First-principles data

[DFT-HSE06] VIr3 (Pm-3m), +3% uniaxial strain along [001]: volume per atom = 14 Å3/atom; vs measured: unstrained VIr3 (Pm-3m): volume 13.83 Å³/atom (diffraction)
[AM05] tetragonal ordered Co₂Ge₀.₅Si₀.₅ (P4/mmm): volume per atom = 12 Å3/atom
[DFT-HSE06] ScTe (P63/mmc), at 3 GPa: volume per atom = 24 Å3/atom; vs measured: ScTe (P63/mmc) at ambient pressure: volume 24.71 Å³/atom (293 K, diffraction)
[PET-MAD-S 1.6 (machine-learned potential)] rhombohedral ordered In₀.₂₅Ga₀.₇₅Sb (R3m): volume per atom = 30 Å3/atom
[PET-OMat-S+D3(BJ) (machine-learned potential)] rhombohedral TiSHBr (R3m): volume per atom = 15 Å3/atom
[DFT-r2SCAN] SiGe (C2/c): volume per atom = 21 Å3/atom
[vdW-DF2] tetragonal TiPtAu (P4/nmm): volume per atom = 18 Å3/atom
[DFT (LDA)] monoclinic ordered In₀.₅Al₀.₅Se (Cc): volume per atom = 25 Å3/atom
[SOGGA] CrB-type zirconium monosilicide: volume per atom = 17 Å3/atom; vs measured: volume 17.49 Å³/atom (diffraction)
[DFT-PBEsol] monoclinic ordered Ba₀.₃₇₅Sr₀.₆₂₅Sn₂ (Pm): volume per atom = 32 Å3/atom
[DFT (LDA)] orthorhombic Sc₄Se₃SCl₄ (Fmm2), (001) plane strained biaxially by -1%: volume per atom = 22 Å3/atom
[MACE-MPA-0 (machine-learned potential)] orthorhombic ScRuGa (Cmcm): volume per atom = 17 Å3/atom